{"compound": "Bi5SeS4", "space_group": "#71", "method": "HSE", "volume [Å³ per atom]": 25}
{"compound": "Cr2Ru", "space_group": "#227", "method": "SCAN", "volume [Å³ per atom]": 12}
{"compound": "Mg2HgC3N6", "space_group": "#12", "method": "GGA-PBEsol", "volume [Å³ per atom]": 12}
{"compound": "Zr3NbAl2C2", "space_group": "P3m1", "system": "+2% biaxial strain in the (0001) plane", "method": "PET-OMat-S (machine-learned potential)", "volume [Å³ per atom]": 17}
{"compound": "CoPt3Al12", "space_group": "P4/mmm", "system": "-0.75% biaxial strain in the (001) plane", "method": "GGA-PBEsol", "volume [Å³ per atom]": 14}
{"compound": "Ta6PdSn", "space_group": "#143", "method": "HSE", "volume [Å³ per atom]": 18}
{"compound": "ScWN3", "space_group": "#12", "method": "HSE", "volume [Å³ per atom]": 13}
{"compound": "CoPd2Ge4", "space_group": "#12", "method": "MACE-MPA-0 (machine-learned potential)", "volume [Å³ per atom]": 16}
{"compound": "Ti4AgAl5", "space_group": "#123", "system": "ε_[001] = +2.4%, uniaxial", "method": "r²SCAN", "volume [Å³ per atom]": 16}
{"compound": "stannite Cu2CdGeSe4", "system": "biaxially strained by -2% in the (001) plane", "method": "PET-OMat-S (machine-learned potential)", "volume [Å³ per atom]": 24}
{"compound": "Pd2As", "space_group": "Cmc21", "system": "-2.4% biaxial strain in the (001) plane", "method": "GGA-PBEsol", "volume [Å³ per atom]": 15, "experimental value": "unstrained Pd2As (Cmc21): volume = 14.98 Å³/atom (diffraction)"}
{"compound": "RbNaMnH6", "space_group": "#216", "method": "WC", "volume [Å³ per atom]": 14}
{"compound": "Pt2CuAl", "space_group": "#65", "method": "HSE", "volume [Å³ per atom]": 14}
{"compound": "Ni5S", "space_group": "#12", "method": "WC", "volume [Å³ per atom]": 11}
{"compound": "PtPdCuGa", "space_group": "P4mm", "method": "GGA-PBEsol", "volume [Å³ per atom]": 14}
{"compound": "CaLaPd2Pb2", "space_group": "#164", "method": "r²SCAN", "volume [Å³ per atom]": 24}